Ge5C (space group P21) (+4.5% uniaxial strain along [010]) was studied in DFT-r2SCAN, where its unit-cell parameter a equals 5.571 Å, its lattice parameter b equals 6.402 Å, its cell length c equals 5.846 Å, its theoretical density equals 5.977 g/cm^3, its mean NN distance equals 2.192 Å and its minimum first-shell coordination distance d_min of C equals 2.041 Å.
Nb2O5 (space group C2/m, no. 12) (uniaxial strain ε = +0.8% along [100]) was studied in DFT-r2SCAN, where its unit-cell parameter a equals 8.406 Å, its lattice parameter b equals 6.756 Å, its cell length c equals 5.547 Å, its theoretical density equals 3.603 g/cm^3, its mean NN distance equals 1.853 Å and its minimum first-shell coordination distance d_min of O equals 1.816 Å. When unstrained Nb2O5 (phase not stated) is measured, the density is 4.55 g/cm³.
SnSiO4 (space group Cmmm, no. 65) was studied in DFT-r2SCAN, where its unit-cell parameter a equals 6.254 Å, its lattice parameter b equals 6.426 Å, its cell length c equals 2.950 Å, its theoretical density equals 5.904 g/cm^3 and its mean NN distance equals 1.834 Å.
Ca3Cu2Zn2P4 (space group P-3m1, no. 164) was studied in DFT-r2SCAN, where its unit-cell parameter a equals 4.014 Å, its cell length c equals 14.68 Å, its theoretical density equals 4.070 g/cm^3, its mean NN distance equals 2.532 Å, its minimum first-shell coordination distance d_min of Zn equals 2.421 Å and its d_max from Zn to its first coordination shell equals 2.519 Å. In experiments on it, a = 4.034, c = 14.604 Å (diffraction).
Within DFT-r2SCAN, ScAl3C3 (space group P63/mmc, no. 194) is found to have a unit-cell parameter a of 3.346 Å, a cell length c of 16.72 Å, a theoretical density of 3.317 g/cm^3 and a mean NN distance of 2.060 Å. Experiment gives ScAl3C3 (P63/mmc) a = 3.355, c = 16.776 Å.
Within DFT-r2SCAN, Co2AgAl (space group P3m1) is found to have a unit-cell parameter a of 2.711 Å, a cell length c of 8.434 Å, a theoretical density of 7.819 g/cm^3, a mean NN distance of 2.517 Å, a minimum first-shell coordination distance d_min of Ag of 2.711 Å and a d_max from Ag to its first coordination shell of 2.801 Å.
Within DFT-r2SCAN, ZrIr2Zn (space group P4/mmm) (+1.5% biaxial strain in the (110) plane) is found to have a unit-cell parameter a of 4.181 Å, a cell length c of 3.618 Å, a theoretical density of 14.21 g/cm^3, a mean NN distance of 2.764 Å, a minimum first-shell coordination distance d_min of Zr of 2.764 Å and a d_max from Zr to its first coordination shell of 2.994 Å.
Within DFT-r2SCAN, CuSnAsTe (space group R3m, no. 160) is found to have a unit-cell parameter a of 4.257 Å, a cell length c of 20.78 Å, a theoretical density of 5.878 g/cm^3 and a mean NN distance of 2.499 Å.
MgCd2ZnO4 (space group Cm) was studied in DFT-r2SCAN, where its unit-cell parameter a equals 11.22 Å, its lattice parameter b equals 3.364 Å, its cell length c equals 5.948 Å, its theoretical density equals 5.680 g/cm^3, its mean NN distance equals 2.023 Å and its lattice parameter β (conventional cell) equals 99.75 degrees.
Within DFT-r2SCAN, ZrRu2Si (space group Fm-3m) is found to have a unit-cell parameter a of 6.180 Å, a theoretical density of 9.045 g/cm^3, a mean NN distance of 2.676 Å, a minimum first-shell coordination distance d_min of Ru of 2.676 Å and a d_max from Ru to its first coordination shell of 2.676 Å.
Within DFT-PBEsol, CsRbAu2F8 (space group Imm2, no. 44) is found to have a unit-cell parameter a of 5.434 Å, a lattice parameter b of 6.604 Å, a cell length c of 12.25 Å, a theoretical density of 5.772 g/cm^3 and a mean NN distance of 2.085 Å.
InClBr2 (space group P1, no. 1) was studied in r2SCAN+D3(BJ), where its unit-cell parameter a equals 6.588 Å, its lattice parameter b equals 6.654 Å, its cell length c equals 6.664 Å, its theoretical density equals 4.295 g/cm^3 and its mean NN distance equals 2.613 Å.